With WC, we obtain for Cu2S in P43212, No. 96 a calculated band gap of 0.60 eV. When Cu2S (γ) is measured, the band gap is 1.26 eV (80 K, indirect, converted from CdS, transmission and reflection).
Calculations on AlN in Fm-3m (-0.5% biaxial strain in the (111) plane) with N12 yield a calculated band gap of 5.02 eV. When unstrained AlN (P63mc) is measured, the band gap is 6.1 eV (direct).
Calculations on La3MgN in Pm-3m, No. 221 with DFT-r2SCAN yield a calculated band gap of 0.00 eV.
With optB88-vdW, we obtain for 2H-Se2W a calculated band gap of 1.03 eV. When it is measured, the band gap is 1.2 eV (2H).
With evGW0@r2SCAN, we obtain for Al2BGa3N6 in P3m1, No. 156 a calculated band gap of 4.34 eV.
Calculations on GeSc in P21/m, No. 11 with WC yield a calculated band gap of 0.00 eV.
Calculations on RbSnGaF6 in P1 (on the lattice of RbSnAlF6) with RS-DDH yield a calculated band gap of 7.53 eV.
With DFT-HSE06, we obtain for Ca4Cu4SbAs3 in I4mm (remark: doubtful) a calculated band gap of 0.31 eV.
Calculations on AlBN2 in Pmc21 (+1% biaxial strain in the (001) plane, other dimensions held) with r2SCANh yield a calculated band gap of 5.43 eV.
Calculations on BaGaGe in P-6m2, No. 187 with DFT-r2SCAN yield a calculated band gap of 0.00 eV.
Calculations on rock-salt MgSe with DFT-HSE06 yield a calculated band gap of 2.66 eV. In experiments on MgSe (zinc blende, F-43m), the band gap is 4.05 eV (300 K).
Calculations on Cl4H2LiRb in I422, No. 97 with DD-RSH-CAM+SOC yield a calculated band gap of 8.11 eV.